Simulation summary

Crystal, Space group, Case, Functional, Remark, Result, measured
C15 CaPt₂, -, at 1.5 GPa, LDA (VWN), -, calculated energy gap 0.00 eV, -
Ru₄Ge₃C, R3, -, PET-OMat-S (machine-learned potential), without LO-TO splitting, maximum zone-center phonon frequency (no LO-TO splitting) 562 cm^-1, -
ThNi₂, Fd3̄m, -, DFT-PBEsol, -, volume 15.6 A^3/atom, ThNi2 (P6/mmm): volume = 17.50 Å³/atom (diffraction)
W2Mo2S7Se, P3m1, -1.5% biaxial strain in the (0001) plane, GFN1-xTB (tight binding), -, volume 17.1 A^3/atom, -